At the DFT (r2SCAN) level, orthorhombic YAsTe [Pnma, no. 62] shows a net magnetization of 0.00 μB/atom. At the r2SCAN+rVV10 level, trigonal MoTeSe [P-3m1, no. 164] shows a max. principal κL (300 K, BTE, r2SCAN) of 31.75 W/m-K. Experiment gives Bi2Pd (C2/m) a density of 11.5 g/cm³ (froodite, synthetic, measured). At the r2SCAN+rVV10 level, α-Bi2Pd shows a crystallographic density Dx of 11.56 g/cc, an energy above the lowest-energy combination of other phases of 8 meV per atom, a cohesion energy of 3.39 eV per atom and a density of states at the Fermi level of 0.36 per eV per atom. According to DFT (r2SCAN), orthorhombic intermetallic Na3Hg4Tl2 [Cccm, no. 66] has a crystallographic density Dx of 9.28 g/cc, an energy above the lowest-energy combination of other phases of -4 meV per atom, a cohesion energy of 1.26 eV per atom and a density of states at the Fermi level of 0.21 per eV per atom. According to DFT (r2SCAN), Sc6AsS3 [C2/m] has a bulk modulus B0 of 80 GPa. According to hybrid DFT (HSE06), monoclinic VLi4O4F [Cc, no. 9] has an averaged effective mass of the heavier carrier type with the HSE06 hybrid functional of 10.36 m0. According to r2SCAN+rVV10, antiperovskite InNi3N has a shear modulus of 75 GPa and a tensile modulus of 201 GPa. Measurements on BaNiO3 (P63/mmc) find a volume of 13.20 Å³/atom (diffraction). At the r2SCAN+U+rVV10 level, 2H-barium nickelate shows a volume of 13.0 A^3/atom. According to DFT (r2SCAN), cubic intermetallic ZrNi4Pt [F-43m, no. 216] has a bulk modulus B0 of 217 GPa. At the r2SCAN+rVV10 level, rhombohedral Sr2AsBr [R-3m, no. 166] shows a max. principal κL (300 K, BTE, r2SCAN) of 2.46 W/m-K. According to r2SCAN+rVV10, orthorhombic intermetallic TaNbMo [Fmm2, no. 42] has an E_f of -0.07 eV per atom. At the DFT (r2SCAN) level, monoclinic barium calcium uranium oxide Ba2CaUO6 [P2_1/c, no. 14] shows a max. principal κL (300 K, BTE, r2SCAN) of 1.65 W/m-K. According to r2SCAN+rVV10, monoclinic Cu2GeTeS2 [Cc, no. 9] has a volume of 20.6 A^3/atom. At the DFT (r2SCAN) level, a monoclinic Ti8C2N3(001) slab [C2/m, no. 12] shows a surface energy of 2.52 J/m². According to DFT (r2SCAN), rhombohedral calcium aluminum germanide Ca2Al3Ge [R-3m, no. 166] has an electrical resistivity due to phonon scattering at 300 K in the direction of highest conductivity (r²SCAN plus any spin-orbit coupling correction) of 18.07 uOhm cm. At the DFT (PBEsol) level, a cubic intermetallic Rh2TaGa(110) slab [Fm-3m, no. 225] shows a surface energy of 1.66 J/m².